* zinc-blende GaN [F4̄3m]: PET-MAD-S 1.6 (machine-learned potential) longitudinal sound speed in the polycrystalline material 7.415 km s⁻¹, transverse acoustic velocity vT in polycrystalline form 4.243 km s⁻¹, elastic Debye temperature θD 624.1 K [measured: GaN (P63mc): longitudinal speed of sound 7.799 km/s (single crystal, average of measured single-crystal elastic constants), transverse speed of sound 4.44 km/s (from the single-crystal elastic constants); GaN (wurtzite, P63mc): Debye temperature 600 K]
* gamma-GaSe [R3m], sheet, 4 layers: HSE06@PBE computed smallest valence-to-conduction band gap at the same k-point 1.821 eV [measured: GaSe (R3m): band gap 3.5 eV (film, doped, 1 layer, 77 K, Scanning tunnelling spectroscopy)]
* TaMoS4 [P-6m2], As substituting for S (next to 3 Ta), 1 in 16: rev-vdW-DF2 D(E) averaged from about 0.4 eV below to about 0.4 eV above EF 0.367 states/eV per atom
* alpha-Ga2O3 [R-3c], (0001) surface, 9.0 Å film: HSE06@PBE CBM depth below vacuum 3.6 eV [measured: Ga2O3 (C2/m): electron affinity 4 eV]
* Si2CGe [P3m1], neutral Ge-on-Si antisite (4-fold site), 36-atom cell, from the pure elements: DFT (PBEsol) formation energy 0.5 eV
* ordered In₀.₇₅Ga₀.₂₅As [P4̄3m]: DFT (PBE) cell length a 6.073 Å
* L12 FePd₃, (111) face, 8.8-Å-thick slab: DFT (PBEsol) average nearest-neighbor distance 2.611 Å, slab thickness d between the centres of the outermost atoms 6.655 Å, minimum atomic pair distance r_min 2.601 Å
* LaYP₂O₈ [I4̄m2], neutral V_P defect (site 2 of 2), 36-atom supercell, elemental reference states: RPBE (remark: doubtful: it includes the strain energy of another functional's geometry) formation energy 15.3 eV
* ordered Sc₀.₅In₀.₅N [Amm2], neutral V_In defect (site 2 of 3), simulation box of 24 atoms: DFT (PBE) (remark: doubtful: the moment doesn't fit the electron count, so bands are partly filled on this k-mesh) computed largest spacing between adjacent energy levels near the Fermi level 0.812 eV, computed occupied-unoccupied gap 0.000 eV
* rock-salt SrTe [Fm-3m], (110) surface, 11.9 Å film: WC (remark: doubtful: it includes the strain energy of another functional's geometry) surface energy per unit area 0.6 J m-2
* ZrTiSn3Se10 [Cm]: r2SCAN+rVV10 (remark: doubtful: it includes the strain energy of another functional's geometry) Zr₂Sn₃Se₁₀–Ti₂Sn₃Se₁₀ mixing energy (C2/m endmembers as reference) 1.225 meV atom⁻¹
* ordered Sc₀.₇₅Al₀.₂₅N [R3̄m], (112̄0) face, 7.8-Å-thick slab: DFT-LDA CBM depth below vacuum 3.5 eV